| crystal | space group | case | measured | method | remark | result |
|---|---|---|---|---|---|---|
| RuNiAl2 | Cmmm | +2% uniaxial strain along [100] | - | PBEsol | - | a-axis length 5.853 angstrom; b 11.51 angstrom; lattice parameter c 3.005 angstrom; density ρ 7.015 g/cm^3; average distance from each atom to its closest neighbor 2.515 angstrom; shortest Ni–X distance (X in the first shell) 2.515 angstrom |
| c-BP | - | -1% uniaxial strain parallel to [110] | unstrained BP (zinc blende, F-43m): highest zone-centre phonon 794 cm⁻¹ (300 K, Raman scattering) | PBE+D3(BJ) | without LO-TO splitting | highest phonon wavenumber at q = 0 (without LO–TO splitting) 842 cm^-1 |
| TiSi2O6 | C222 | - | - | SCAN | - | theoretical smallest direct gap 4.682 eV |
| Fe3Pt4Ni5 | Pmmm | - | - | EAM (force field) | - | lowest optical phonon frequency at Γ (imaginary shown as negative) 67.23 cm^-1 |